Simulation summary

When NaLiInGe (P-3m1) is calculated with r²SCAN, the cell volume per atom is 21.7 Å3/atom. When ZnCo₂HfO₆ (Pna2₁, #33) is calculated with r2SCAN+U, the cell volume per atom is 10.2 Å3/atom. We ran r²SCAN on V₂ZnSn₂ (Pm, #6) and found that its cell volume per atom is 20.2 Å3/atom. We ran r2SCAN+rVV10 on TcCCl₇ (P1̄, #2) and found that its cell volume per atom is 23.4 Å3/atom. When Pt2Au2IrO5 (Pmn21) is calculated with r²SCAN, the cell volume per atom is 12.5 Å3/atom. When TiO(CO₃) (P2₁2₁2₁, #19) is calculated with r2SCAN+rVV10, the cell volume per atom is 10.7 Å3/atom. When ordered Sr₀.₅Ca₀.₅AuAs (P3̄m1, #164) is calculated with r2SCAN+rVV10, the cell volume per atom is 23.1 Å3/atom. We ran r²SCAN on La₂Mg₃N₄ (P6₃/mmc, #194) and found that its cell volume per atom is 15.3 Å3/atom. We ran r²SCAN on VWSi₂ (Pm, #6) and found that its cell volume per atom is 13.7 Å3/atom. We ran r²SCAN on ZnInHfN3 (P63mc) and found that its cell volume per atom is 13.2 Å3/atom. We ran r²SCAN on Sc₂ZrTaN₅ (Cm, #8) and found that its cell volume per atom is 12.7 Å3/atom. When TiTa2Co9 (P-3m1) is calculated with r²SCAN, the cell volume per atom is 11.8 Å3/atom. We ran r²SCAN on Cu₅Si₃ (P2₁/m, #11) and found that its cell volume per atom is 13.3 Å3/atom. When elemental selenium (P3̄m1, #164) (spin-paired calculation) is calculated with r2SCAN+rVV10, the cell volume per atom is 23.9 Å3/atom. As measured, Se (P21/c) has a volume of 30.28 Å³/atom (diffraction). We ran r2SCAN+rVV10 on BiP₂O₆F (P4₂/mcm, #132) and found that its cell volume per atom is 14.8 Å3/atom. We ran r2SCAN+rVV10 on Ag₂ZnGeTe₄ (I4̄2m, #121) and found that its cell volume per atom is 30.1 Å3/atom.